When barium lutetium telluride (BaLu₂Te₄) in Pnma is calculated with hybrid DFT (HSE06), the theoretical E_gap is 1.4 eV.
When Nd4As3S in I4/mmm is calculated with r²SCAN+rVV10 (remark: 4f levels left out), the theoretical E_gap is 0.0 eV.
When thallium tin sulfide (Tl₂Sn₂S₃) in C2/c is calculated with hybrid DFT (HSE06), the theoretical E_gap is 1.1 eV.
We ran hybrid DFT (HSE06) on RbNdTe2 in R-3m (remark: 4f levels left out) and found that its theoretical E_gap is 1.9 eV.
We ran r²SCANh on Rb₄BiInI₁₀O₃₀ in C2 and found that its theoretical E_gap is 4.4 eV.
When Ga₂GeTe in I-42d is calculated with DD-r²SCANH with spin-orbit coupling, the theoretical E_gap is 0.9 eV.
When Dion–Jacobson layered perovskite Nb₃Ba₂CsO₁₀ is calculated with DFT (r2SCAN), the theoretical E_gap is 1.9 eV. Experiment gives Nb3Ba2CsO10 (P4/mmm) an optical gap of 3.25 eV (with about 10% of Ba₃Nb₅O₁₅ in the sample, at an unstated temperature, by diffuse reflectance, on a powder).
We ran DFT (r2SCAN) on Pd32P in Pm-3m (no spin) and found that its theoretical E_gap is 0.0 eV.